DFT results

compound & space group & system & experimental value & functional & remark & volume [Å³/atom] \\
\hline
Co$_3$Ru$_2$ & #123 & - & - & r2SCAN+rVV10 & - & 11.8 \\
Ni$_2$Cu$_7$Sn$_3$ & #156 & at 20 GPa & - & MACE-MPA-0 (machine-learned potential) & - & 12.5 \\
RhSn$_2$ & #64 & -1% biaxial strain in the (010) plane & unstrained RhSn2 (I4/mcm): volume = 19.25 Å³/atom (diffraction) & HSE06 & - & 20.0 \\
Bi2PS & R-3m & - & - & N12 & - & 24.0 \\
TiZr$_2$C$_2$ & #71 & +1% biaxial strain in the (001) plane & - & HSE12 & - & 14.4 \\
ScTaZr6 & P-6m2 & - & - & PBEsol & - & 21.8 \\
ScSi$_2$ & #139 & - & ScSi2 (P6/mmm): volume = 14.97 Å³/atom (diffraction) & LDA & - & 16.0 \\
InGaS$_3$ & #169 & +1% biaxial strain in the (0001) plane & - & PET-OMAD-S (machine-learned potential) & - & 23.7 \\
MoPd4Au3 & I4/mmm & - & - & r2SCAN & - & 15.9 \\
L12-ordered Cu$_3$Ag & - & - & - & N12-SX & - & 13.2 \\
ZrSeTe & #156 & -2.4% biaxial strain in the (0001) plane & - & r2SCAN+rVV10 & - & 27.3 \\
MnFe$_6$Ge & #187 & +1.2% uniaxial strain along [11-20] & - & PBEsol & doubtful & 10.8 \\
B$_2$PAs & #156 & -2.4% biaxial strain in the (0001) plane & - & PET-OMat-S (machine-learned potential) & - & 12.3 \\
CaP$_4$ & #14 & - & - & PBEsol & - & 22.6 \\
LiVPtHg & #216 & - & - & HSE06 & - & 15.0 \\
Ru$_5$Rh & #12 & +2.4% biaxial strain in the (001) plane & - & PBEsol & - & 13.8 \\
H$_3$PO$_4$ & #8 & at 4 GPa & H3PO4 (P212121) at ambient pressure: volume = 8.37 Å³/atom (295 K, diffraction) & r2SCAN+D3(BJ) & - & 7.7 \\
Mg$_2$LaAs$_2$ & #164 & +4.5% biaxial strain in the (0001) plane & - & PBEsol & - & 24.7 \\
AsOF & #4 & started as P21 & - & rev-vdW-DF2 & - & 16.5 \\
C$_4$H$_{10}$N$_2$O$_4$ & #56 & - & volume = 8.60 Å³/atom (293 K, diffraction) & rVV10 & - & 8.5 \\
Rb2InBr4Cl & I4mm & - & - & PBEsol & - & 36.4 \\
Cu$_2$In$_3$Sb$_2$ & #12 & - & - & HSE06 & - & 22.4 \\
Mg$_4$GaSn$_5$ & #123 & - & - & MS-PBEl & - & 23.5 \\
ScB$_4$N$_5$ & #82 & - & - & PBEsol & - & 7.1 \\
In$_4$SeS & #166 & at 4 GPa & - & PBEsol & - & 23.3 \\
GaAlN$_2$ & #29 & - & - & PET-MAD-S 1.6 (machine-learned potential) & - & 10.9 \\
RbUO$_3$Cl & #11 & +3% uniaxial strain along [100] & unstrained RbUO3Cl (P21/m): volume = 20.88 Å³/atom (296 K, diffraction) & r2SCAN+SOC & - & 21.5 \\
PbCd$_4$S$_5$ & #44 & - & - & PBEsol & - & 26.5 \\
KBi2NbO6 & C2/m & - & - & PBEsol & - & 15.3 \\
AuCuSe & #63 & - & - & r2SCAN & - & 20.3 \\
TiB & #62 & - & volume = 10.67 Å³/atom (diffraction) & PBEsol & - & 10.4 \\
Li$_3$AgI$_4$ & #25 & - & - & HSE06 & - & 33.6 \\